With DFT (LDA), we obtain for Pd2CuIn (P4/mmm) an energy of formation of -0.42 eV/atom.
With rVV10, we obtain for monoclinic PtSnS2Se2 (No. 6) (at 6 GPa) a lowest optical phonon at the zone centre (negative if imaginary) of 93.48 cm⁻¹.
Calculations on trigonal Ga5AlP4As2 (No. 156) with HSE12+SOC yield a calculated smallest direct gap of 1.881 eV.
With hybrid DFT (HSE06), we obtain for tetragonal Sr2Mn2OTe2F2 (No. 139) (on the lattice of Sr2Mn2OSe2F2) a net moment of 0.00 μB/atom.
With hybrid DFT (HSE06), we obtain for triclinic Ba2LaRuO6 (No. 2) (remark: not the ground state; without LO-TO splitting) a top optical phonon of 759 cm-1.
Calculations on trigonal Cu2HfAs2 (No. 164) with r2SCAN-L yield a density of states within about 0.2 eV of the Fermi level of 0.127 states/eV per atom.
With DFT-PBEsol, we obtain for tetragonal K2FeGeTe4 (No. 121) (-1% uniaxial strain along [001]) a volume of 30.8 Å³/atom.
With DFT-PBEsol, we obtain for orthorhombic ordered Hg0.75Zn0.25S (No. 38) (at 2 GPa) a volume of 23.0 Å³/atom.
Calculations on orthorhombic Ti3MoW2Ge2Si (No. 38) with MACE-MPA-0 (machine-learned potential) yield a shear modulus (Hill average) of 90.07 GPa, a Young's modulus (Hill average) of 234.5 GPa, a highest zone-centre vibration of the computed cell of 484.6 cm⁻¹, an energy of mixing from Ti3Mo3Ge2Si and Ti3W3Ge2Si in the P-62m structure of -1.954 meV/atom, a Poisson's ratio (Hill average) of 0.302 and a longitudinal speed of sound in a polycrystal of 5.851 km/s.
With r2SCAN+SOC, we obtain for hexagonal ZrNbAlC (No. 186) a volume of 15.8 Å³/atom.
Calculations on WTi4 (C2/m) (on the lattice of WMo4) with HSE03 yield a calculated band gap of 0.00 eV.
Calculations on orthorhombic IrNi (No. 59) with MACE-MPA-0 (machine-learned potential) yield an energy of formation of 0.01 eV/atom.
Calculations on tetragonal Ba2LuO3F (No. 129) with DFT-PBEsol yield a bulk modulus of 89 GPa.
With SCAN, we obtain for LaTiSiGe2 (I-4m2) a density of states within about 0.2 eV of the Fermi level of 0.603 states/eV per atom.
With PET-OMat-S (machine-learned potential), we obtain for orthorhombic BaCdSn (No. 44) a shear modulus (Hill average) of 17.82 GPa, a Young's modulus (Hill average) of 44.33 GPa, a Poisson's ratio (Hill average) of 0.244, a longitudinal speed of sound in a polycrystal of 2.923 km/s, a transverse speed of sound in a polycrystal of 1.702 km/s and an elastic Debye temperature of 175.0 K.
With hybrid DFT (HSE06), we obtain for tetragonal Pt2AgAu5 (No. 139) a lowest optical phonon at the zone centre (negative if imaginary) of 57.83 cm⁻¹.
Calculations on BiInS3 (P21/m) with DFT-PBEsol yield a bulk modulus of 27 GPa.
With DFT (r2SCAN), we obtain for monoclinic CuAg2C3N3S3 (No. 8) a volume of 20.5 Å³/atom.
Calculations on CaPdGa2Ge (I4mm) with PET-OMat-S (machine-learned potential) yield a volume of 19.8 Å³/atom.
With MS2, we obtain for rhombohedral Lu2PtAl3 (No. 166) (on the lattice of La2PtAl3) a density of states within about 0.2 eV of the Fermi level of 0.592 states/eV per atom.
Calculations on tetragonal Ga2Te3 (No. 109) with DFT-PBEsol yield an energy of formation of -0.24 eV/atom. In experiments on Ga2Te3 (α, F-43m), the formation enthalpy is -239 kJ/mol, or -0.495 eV/atom.
Calculations on Sr2AuAs (R3m) with r2SCAN+D3(BJ) (remark: doubtful: it includes the strain energy of another functional's geometry) yield an energy of formation of -1.01 eV/atom.
With DFT (r2SCAN), we obtain for monoclinic SiO2 (No. 9) (remark: without LO-TO splitting) a top optical phonon of 1251 cm-1. Experimentally, SiO2 (rutile (stishovite), P42/mnm) has a highest zone-centre phonon of 967 cm⁻¹ (Raman scattering).
Calculations on trigonal ordered Rb0.5K1.5NaAs (No. 156) with LC-ωPBE yield a lowest optical phonon at the zone centre (negative if imaginary) of 51.20 cm⁻¹.
With hybrid DFT (HSE06), we obtain for orthorhombic GeO2 (No. 33) a volume of 16.2 Å³/atom. Measurements on GeO2 (P42/mnm) find a volume of 9.26 Å³/atom (diffraction).
With PET-OMat-S (machine-learned potential), we obtain for hexagonal AuCuIn2O4 (No. 187) (at 4 GPa) a lowest optical phonon at the zone centre (negative if imaginary) of 29.70 cm⁻¹.
With r2SCAN+D3(BJ), we obtain for monoclinic W2SnS3Se3 (No. 8) (+1.6% biaxial strain in the (001) plane, other dimensions held) a mean distance to the nearest neighbour of 2.496 Å, a shortest distance from S to its first shell of neighbours of 2.444 Å and a longest distance from S to its first shell of neighbours of 2.724 Å.
Calculations on trigonal Mo3S5Te (No. 156) with rev-vdW-DF2 yield a density of states within about 0.2 eV of the Fermi level of 0.371 states/eV per atom.
With TM, we obtain for hexagonal Sc2AsBi (No. 194) (at 1.5 GPa) a volume of 22.8 Å³/atom.
With DFT-PBEsol, we obtain for monoclinic K3Sc3SeS2Te3 (No. 8) (remark: doubtful) a static permittivity of 16.5.
With SCAN, we obtain for orthorhombic Hf2PtPd (No. 65) (on the lattice of Ti2PtPd) a density of states within about 0.2 eV of the Fermi level of 0.659 states/eV per atom and a mean Fermi velocity of 6.185 10⁵ m/s.
With DFT-PBEsol, we obtain for orthorhombic LaAuZn2Ga (No. 44) a bulk modulus of 91 GPa.